First-principles data

DFT-PBE gives hexagonal Ag₆TlSe₃ (P6₃/m) a ρ_calc of 8.01 g/cc, an E_compound − E_competing phases of 10 meV per atom, an energy of cohesion of 2.62 eV per atom and a density of states at the Fermi level of 0.21 per eV per atom.

DFT-HSE06 gives trigonal LuLaO₃ (P3m1) a computed lowest direct bandgap of 5.94 eV and a ρ_calc of 8.22 g/cc. Experimentally, LuLaO3 (perovskite, Pnma) has an optical gap of 5.6 eV.

DFT-r2SCAN predicts that L12 GaFe₃ (Pm3̄m) has a ρ_calc of 8.16 g/cc, an energy of cohesion of 4.33 eV per atom and a density of states at the Fermi level of 0.39 per eV per atom.

r²SCAN+rVV10 predicts that tetragonal FeBr₂F (P4₂/mmc) has a ρ_calc of 4.39 g/cc, an E_compound − E_competing phases of 31 meV per atom and an energy of cohesion of 3.49 eV per atom.

DFT-PBE gives tetragonal HgLaAsO (P4/nmm) a formation enthalpy of -1.6 eV per atom.

r²SCAN+rVV10 gives orthorhombic LaTeI (Pnma) a formation enthalpy of -1.8 eV per atom.

r²SCAN+rVV10 predicts that Hg3Te2I2 (I213) has a formation enthalpy of -0.3 eV per atom.

DFT-PBE predicts that tetragonal TbB₄ (P4/mbm) has a bulk modulus of 180 GPa. In the lab, it shows a bulk modulus of 176.1 GPa (powder, 295 K, diamond-cell XRD to 10 GPa).

DFT-r2SCAN gives cubic Cu₃La₃As₄ (I4̄3d) a net spin moment of 0.0 μ_B/atom.

DFT-r2SCAN gives CsCrTe2 (P63/mmc) a volume per atom of 33 Å³/atom.

DFT-r2SCAN predicts that TlAgF4 (I41/amd) has a ρ_calc of 7.70 g/cc, an E_compound − E_competing phases of 26 meV per atom, an energy of cohesion of 3.13 eV per atom and a density of states at the Fermi level of 0.19 per eV per atom.

r²SCAN+U gives Ca2TiVO6 (P21/c) (remark: the magnetic order is undecided) a largest atomic magnetic moment of 0.79 μB, a volume magnetization μ0M of 0.00 T and a magnetic energy difference ΔE = E_other − EFM (lowest-energy other order) of -1 meV per magnetic atom.

r²SCAN+rVV10 gives orthorhombic SrCs₂ICl₃ (Pnma) a volume per atom of 41 Å³/atom.

DFT-r2SCAN gives tetragonal CdMg₄SeS₄ (I4̄) a ρ_calc of 2.90 g/cc, an E_compound − E_competing phases of 53 meV per atom and an energy of cohesion of 3.67 eV per atom.

DFT-r2SCAN predicts that tetragonal NiW₄P (P4/mcc) has a volume per atom of 14 Å³/atom.

DFT-r2SCAN predicts that trigonal HfGe₂O₆ (P3̄1m) has a volume per atom of 10 Å³/atom.